Simulation summary

Crystal & Space group & Case & Functional & Remark & Cell volume per atom [Å^3/atom] & expt. \\
\hline
Ni$_{6}$CoMn & #166 & at 16 GPa & PET-OMat-S (machine-learned potential) & - & 10.2 & - \\
FeCoNi6 & R-3m & - & DFT-PBEsol & - & 10.6 & - \\
CdSc$_{6}$B$_{2}$Sb & #123 & - & PET-OMAD-S (machine-learned potential) & - & 19.6 & - \\
Al$_{2}$Cu$_{2}$Co & #160 & +1% biaxial strain in the (0001) plane & EAM (force field) & - & 13.8 & - \\
Ti$_{2}$MgO$_{5}$ & #59 & - & MACE-MPA-0 (machine-learned potential) & - & 12.6 & Ti2MgO5 (Cmcm): volume = 11.37 Å³/atom (diffraction) \\
AlTaO4 & C2/m & - & MACE-MPA-0+D3(BJ) (machine-learned potential) & - & 12.0 & volume = 11.73 Å³/atom (diffraction) \\
Li2ClBr & P3m1 & +1% biaxial strain in the (0001) plane & PET-MAD-S 1.6 (machine-learned potential) & - & 23.0 & - \\
VO2 & P42nm & - & DFT-PBE & not the ground state & 10.1 & VO2 (P21/c): volume = 9.79 Å³/atom (diffraction) \\
In$_{4}$P$_{2}$AsSb & #6 & +1.5% uniaxial strain along [001] & DFT-PBEsol & - & 28.5 & - \\
Ga$_{2}$TeSe & #164 & -1.5% uniaxial strain along [1-100] & MACE-MPA-0+D3(BJ) (machine-learned potential) & - & 26.8 & - \\
rock-salt SrTe & #225 & - & DFT-PBE & - & 38.0 & - \\
Al$_{2}$RuCo & #123 & - & DFT-PBE & - & 12.7 & - \\
InTlMg$_{10}$ & #5 & -1.2% biaxial strain in the (001) plane & DFT (r2SCAN) & - & 22.2 & - \\
AlGa$_{2}$InO$_{6}$ & #8 & +1% biaxial strain in the (010) plane & MACE-MPA-0 (machine-learned potential) & - & 11.8 & - \\
B1 MgO & - & - & LAK & - & 9.3 & volume = 9.35 Å³/atom (300 K, diffraction) \\
GeSiN$_{2}$O & #4 & -2% biaxial strain in the (100) plane & MACE-MPA-0 (machine-learned potential) & - & 12.8 & - \\
Fe$_{4}$N & #221 & - & MACE-MPA-0 (machine-learned potential) & - & 10.8 & Fe4N (P-43m): volume = 10.89 Å³/atom (diffraction) \\
GaCo$_{4}$Ge$_{3}$ & #146 & - & DFT-PBEsol & - & 12.0 & - \\
TiHf$_{3}$Ge$_{4}$ & #65 & - & DFT-PBEsol & - & 18.7 & - \\
Sn$_{3}$CdS$_{2}$Se$_{2}$ & #166 & -0.5% biaxial strain in the (0001) plane & PET-OMAD-S (machine-learned potential) & - & 23.8 & - \\
PdCoFe & #107 & - & DFT-PBEsol & - & 12.3 & - \\
SnGeO4 & P2/c & -1.2% biaxial strain in the (100) plane & PET-OMAD-S (machine-learned potential) & - & 10.4 & - \\
tetragonal TiPbO$_{3}$ & #99 & -0.75% uniaxial strain along [110] & DFT-PBE & - & 14.0 & unstrained TiPbO3 (P4mm): volume = 12.63 Å³/atom (diffraction) \\
Ge & I4/mmm & - & PET-OMAD-S (machine-learned potential) & - & 24.2 & Ge (Fd-3m): volume = 22.64 Å³/atom (298 K, diffraction) \\